Computed values

When CrTeO3F (P21/c) is measured, a = 5.028, b = 5.073 Å (powder X-ray diffraction, on the paper's own axes). When CrTeO3F (space group P2_1/c, monoclinic) is calculated with PBE+U, the length of lattice vector a is 5.083 angstrom, the unit-cell edge length b is 5.207 angstrom, the c-axis lattice parameter is 12.82 angstrom and the conventional unit-cell parameter β is 106.0 deg.